{"compound": "AlInSe2", "space_group": "R3m", "method": "GGA-PBEsol", "lattice parameter along the a axis [Å]": 3.715, "c [Å]": 22.67, "D_calc [g/cm3]": 5.512, "⟨dNN⟩ [Å]": 2.723}
{"compound": "ZnMgO2", "space_group": "P6_3mc", "system": "at 3 GPa", "method": "TPSSh", "computed lowest direct bandgap [eV]": 2.727, "experimental value": "ZnMgO2 (alloy, P63mc): band gap = 4.5 eV (film)"}
{"compound": "AlGaScN3", "space_group": "Imm2", "method": "GGA-PBEsol", "reciprocal of the direction-averaged inverse hole effective mass [m_e]": 0.504, "isotropic shear modulus μ (Hill approximation) [GPa]": 138.6, "Young's modulus (Voigt–Reuss–Hill average) [GPa]": 345.7, "Poisson's ratio (Hill)": 0.247, "longitudinal acoustic velocity (polycrystalline average) [km s⁻¹]": 8.873}
{"compound": "BiBaO2I", "space_group": "I4mm", "system": "+4.5% shear strain between [100] and [001]", "method": "GGA-PBEsol", "remark": "without LO-TO splitting", "maximum zone-center phonon frequency (no LO-TO splitting) [cm-1]": 395}